DFT results

We ran DFT (LDA) on CoAgAl2 in P4/mmm ([001] axis strained by +2%, remaining dimensions unchanged) and found that its density of states within about 0.2 eV of the Fermi level is 0.470 states/eV per atom, its mean Fermi velocity is 4.616 10⁵ m/s, its spin polarisation near the Fermi level is -1.66 % and its largest spin moment on one atom is 0.338 μB.
We ran DFT-PBE on hcp Ag in P63/mmc (started as hcp) and found that its density of states within about 0.2 eV of the Fermi level is 0.283 states/eV per atom, its mean Fermi velocity is 13.52 10⁵ m/s, its Drude plasma energy (mean over directions) is 8.928 eV, its Drude plasma energy (in the basal plane) is 8.954 eV, its Drude plasma energy (along c) is 8.877 eV and its resistivity times mean free path, ρλ (mean over directions) is 8.625 10⁻¹⁶ Ω m². Experimentally, Ag (Fm-3m) has a plasma energy of 9.2 eV (optical constants), a plasma energy of 9 eV and a plasma energy of 8.9 eV (Drude fit to optical data).
When LiTiO2 in R3m is calculated with DFT (LDA), the density of states within about 0.2 eV of the Fermi level is 0.394 states/eV per atom and the mean Fermi velocity is 3.868 10⁵ m/s.
We ran vdW-DF-cx on NbN (niobium mononitride) in Fm-3m and found that its density of states within about 0.2 eV of the Fermi level is 0.454 states/eV per atom, its mean Fermi velocity is 8.548 10⁵ m/s, its shear modulus (Hill average) is 140.4 GPa, its Young's modulus (Hill average) is 369.0 GPa, its elastic constant C11 is 723.5 GPa and its elastic constant C12 is 134.9 GPa. In the lab, it shows a shear modulus of 165 GPa (Voigt average of elastic constants measured by neutron scattering), a Young's modulus of 360 GPa (cubic, 298 K), a C11 of 608 GPa (295 K, neutron scattering) and a C12 of 134 GPa (295 K, neutron scattering).
When CdGa5P4 in R3m is calculated with DFT (LDA), the density of states within about 0.2 eV of the Fermi level is 0.252 states/eV per atom.
When PdPtSi2 in P21/m (same cell size and shape as PdNiSi2) is calculated with DFT-PBE, the density of states within about 0.2 eV of the Fermi level is 0.265 states/eV per atom.
We ran WC on Au3CuSn4 in P-3m1 (+2.4% uniaxial strain along [1-100]) and found that its density of states within about 0.2 eV of the Fermi level is 0.346 states/eV per atom.
When TiNbN2 in P4/mmm is calculated with DFT-PBEsol, the density of states within about 0.2 eV of the Fermi level is 0.463 states/eV per atom and the mean Fermi velocity is 7.684 10⁵ m/s.
When SnPt2Se6 in P-3m1 (+1% (0001) biaxial strain) is calculated with rev-vdW-DF2, the density of states within about 0.2 eV of the Fermi level is 0.184 states/eV per atom, the energy relative to the unstrained cell is 2.005 meV/atom and the mean in-plane stress, positive in tension is 1.344 GPa.
When PtCd2Zn in P4/mmm is calculated with DFT-PBEsol, the density of states within about 0.2 eV of the Fermi level is 0.342 states/eV per atom, the mean Fermi velocity is 9.690 10⁵ m/s, the elastic constant C11 is 105.3 GPa, the elastic constant C12 is 119.2 GPa, the elastic constant C13 is 97.99 GPa and the elastic constant C33 is 185.0 GPa.
When Fe3Co2Ni in P4/mmm ([100], [001] shear strain component = +5.4%) is calculated with DFT-PBEsol, the density of states within about 0.2 eV of the Fermi level is 1.047 states/eV per atom, the spin polarisation near the Fermi level is -74.21 %, the largest spin moment on one atom is 2.700 μB, the energy relative to the unstrained cell is 13.06 meV/atom and the shear stress is 7.036 GPa.
We ran DFT-PBE on ScZn3B in Pm-3m and found that its density of states within about 0.2 eV of the Fermi level is 0.650 states/eV per atom.